[HSE06@PBE] Ba2SrPbHf4O12 (I4/mmm, No. 139), ε_[100] = -1.6%, uniaxial: calculated lowest direct band-gap energy E_dir = 5.490 eV
[GW (G₀W₀@PBE)] HfZrS4 (P-3m1, No. 164), +1.6% equibiaxial strain in (0001): calculated lowest direct band-gap energy E_dir = 2.309 eV
[GFN1-xTB (tight binding)] GeSi3 (C2/m, No. 12) (remark: without LO-TO splitting): highest-frequency Γ mode without LO–TO splitting = 442 cm^-1 [experiment: Si0.75Ge0.25 (diamond-type random alloy, Fd-3m): highest zone-centre phonon = 502 cm⁻¹ (film, 300 K, Raman scattering)]
[GGA-PBE] Zr6CoAlSb (P-62m, No. 189) (remark: doubtful: it includes the strain energy of another functional's geometry): energy difference ΔE with respect to the P-6 ordered configuration = -5.789 meV/atom
[SevenNet-l3i5 (machine-learned potential)] Co2Al (P-3m1, No. 164) (remark: without LO-TO splitting): highest-frequency Γ mode without LO–TO splitting = 336 cm^-1
[CHGNet 0.3.0 (machine-learned potential)] Pb2FeNbO6 (P4/mmm, No. 123), +2.4% equibiaxial strain in (001) (remark: not the ground state): cell volume per atom = 14 A^3/atom
[GGA-PBE] RbCd2AsSe (I-4m2, No. 119): cell volume per atom = 35 A^3/atom
[PET-MAD-S 1.6+D3(BJ) (machine-learned potential)] InAlN2 (R3m): E_f = -0.8 eV/atom
[Stillinger-Weber (force field)] Hg3S2Se (P3m1, No. 156): Hill shear modulus = 22.18 GPa, aggregate Young's modulus Y (VRH) = 59.50 GPa, stiffness matrix element C11 = 93.91 GPa, stiffness matrix element C12 = 49.19 GPa, stiffness matrix element C13 = 44.29 GPa, stiffness matrix element C33 = 97.89 GPa
[PBE+U] Eu2Mn15Ga2C3 (R-3m, No. 166): E_f = 0.0 eV/atom
[GGA-PBE] GeSi5N8 (I-4, No. 82): unit cell dimension a = 6.536 angstrom, c = 6.585 angstrom, theoretical density = 3.838 g/cc, mean NN distance = 1.758 angstrom, minimum first-shell coordination distance d_min of Si = 1.740 angstrom, longest Si–neighbour distance in the first coordination sphere = 1.772 angstrom
[LDA] PbGeO2 (P4mm, No. 99) (remark: without LO-TO splitting): highest-frequency Γ mode without LO–TO splitting = 459 cm^-1
[rev-vdW-DF2] WVS2Se2 (P3m1, No. 156): D(E) averaged from about 0.2 eV below to about 0.2 eV above E_F = 0.333 states/eV per atom, spin polarisation near the Fermi level = -32.74 %, largest local spin magnetic moment μ_spin = 0.697 μ_B
[PW91] FeCoPtNi (Pmmm, No. 47), +1.6% equibiaxial strain in (001): cell volume per atom = 13 A^3/atom
[GGA-PBE] Hf3Zr2C2N3 (R3m, No. 160), +0.8% equibiaxial strain in (0001): ε_⊥ (normal to the (0001) plane) = -0.484 %
[r²SCAN] rock-salt SnS: cell volume per atom = 24 A^3/atom [experiment: volume = 24.39 Å³/atom (diffraction)]
[optB88-vdW] CaBGeP (P4/nmm, No. 129): calculated E_gap = 0.0 eV
[GGA-PBEsol] Nb2O5 (Pmm2, No. 25), -0.8% equibiaxial strain in (010): cell volume per atom = 12 A^3/atom [experiment: unstrained Nb2O5 (C2/c): volume = 11.91 Å³/atom (diffraction)]
[PET-OMat-S (machine-learned potential)] cubic BaTiO3 (Pm-3m), -2.4% uniaxial strain along [110]: E_strained − E_unstrained = 6.519 meV/atom, applied uniaxial stress (σ > 0 for tension) = -6.734 GPa
[PBE+D3] SiGe2N4 (P21/m), +2.25% shear strain between [001] and [010]: calculated E_gap = 2.8 eV
[r²SCAN+rVV10] body-centered cubic Au: cell volume per atom = 17 A^3/atom [experiment: Au (Fm-3m): volume = 16.96 Å³/atom (diffraction)]
[mBJ] Sr2HfTiO6 (P4/mmm, No. 123) (remark: doubtful): reciprocal of the direction-averaged inverse hole effective mass = 1.596 m_e
[PBEsol0] YScIn4N6 (Cm, No. 8): calculated lowest direct band-gap energy E_dir = 3.095 eV
[WC+SOC] YTeI, nanosheet, in the unit cell of BiTeI: effective mass of electrons = 0.64 m_e